Computed values

compound  space group  case  functional  theoretical bandgap energy [eV]  experimental value
AlSeCl  Pmmn  at 2 GPa  DD-r²SCANH  2.58  -
PbNbNO2  P4/mmm  at 12 GPa  DFT-LDA  0.00  -
trigonal CaAt$_2$  No. 164  +3% biaxial strain in the (0001) plane  MS1  3.38  -
TiO$_2$(B)  No. 12  +4.5% shear strain between [001] and [010]  HSE06 hybrid DFT  4.42  TiO2 (TiO2 (B), C2/m): band gap 3.0 eV (n-type)
orthorhombic MgPb$_2$Zn$_3$Te$_6$  No. 25  on the lattice of MgCd2Zn3Te6  DD-r²SCANH  1.49  -
orthorhombic In$_3$AlSbP$_2$As  No. 46  -2% biaxial strain in the (001) plane  HSE06 hybrid DFT  0.71  -
monoclinic Ge$_3$Si$_2$C  No. 8  at 12 GPa  HSE06 hybrid DFT  0.00  -
monoclinic SnGeSSe$_3$  No. 11  +4.5% biaxial strain in the (100) plane  r²SCAN+D3(BJ)  0.17  -
monoclinic Ge$_2$MnSe$_4$  No. 12  spins parallel  BEEF-vdW  0.00  -
trigonal Mo$_2$NbSe$_2$Te$_4$  No. 156  -  SCAN+rVV10  0.00  -
rhombohedral ScZn$_3$AlO$_6$  No. 160  -  HSE06 hybrid DFT  3.85  -
rhombohedral Nb$_3$MoC$_4$  No. 166  -  vdW-DF-cx  0.00  -
triclinic W$_6$Mo$_3$Cr$_3$C$_7$N$_5$  No. 1  -0.5% biaxial strain in the (001) plane  r²SCAN+SOC  0.00  -
rhombohedral Au$_2$AlGaO$_4$  No. 166  -  HSE06 hybrid DFT  1.38  -
RbKAg2Cl6  P-1  -  HSE06 hybrid DFT  0.00  -
tetragonal ordered Si$_{0.5}$Ge$_{0.5}$S$_2$  No. 82  -  HSE06 hybrid DFT  3.71  -
trigonal GaBP$_2$  No. 156  +0.8% biaxial strain in the (11-20) plane  GW (G0W0@r²SCAN)  0.96  -
tetragonal NbTe$_4$  No. 124  +0.75% biaxial strain in the (100) plane  HSE06 hybrid DFT  0.00  unstrained NbTe4 (P4/mcc): band gap 0 eV (metallic, no gap)
monoclinic Cu$_2$In$_3$Sn$_2$  No. 12  -  r²SCAN+SOC  0.00  -
TiAl2  Cmmm  +0.75% biaxial strain in the (100) plane  optB86b-vdW  0.00  -
orthorhombic C$_5$H$_5$BrClN  No. 29  -  PBEsol+D3  2.62  -
orthorhombic PbMgSe$_2$  No. 59  -  rev-vdW-DF2  0.88  -
Ir6SnGe  P4/nbm  -  DFT-LDA  0.00  -
orthorhombic CI$_3$F  No. 62  -  HSE06+D3(BJ)  2.83  -
monoclinic Ag$_2$GeS$_3$  No. 9  -  TASK  1.43  Ag2GeS3 (Cmc21): band gap 1.98 eV (optical absorption edge)
cubic VNi  No. 221  -  PBEsol+DMFT  0.00  -
α-CaF$_2$  -  -0.5% uniaxial strain along [111]  HSE06 hybrid DFT  9.36  unstrained CaF2 (Fm-3m): band gap 12.1 eV
trigonal KCdCrBr$_6$  No. 149  -  HSE06 hybrid DFT  3.32  -
trigonal ZnAsP  No. 156  on the lattice of ZnSbP  DFT (PBEsol)  0.00  -
rhombohedral NbS$_2$  No. 166  +2.4% biaxial strain in the (0001) plane, other dimensions held  HSE12s  0.00  unstrained NbS2 (phase not stated): band gap 0 eV (a metal, no gap)
monoclinic C$_6$H$_5$NO$_3$  No. 11  at 1 GPa  HSE06+D3  3.79  -
cubic YPt$_7$  No. 225  on the lattice of ScPt7  r²SCAN+rVV10  0.00  -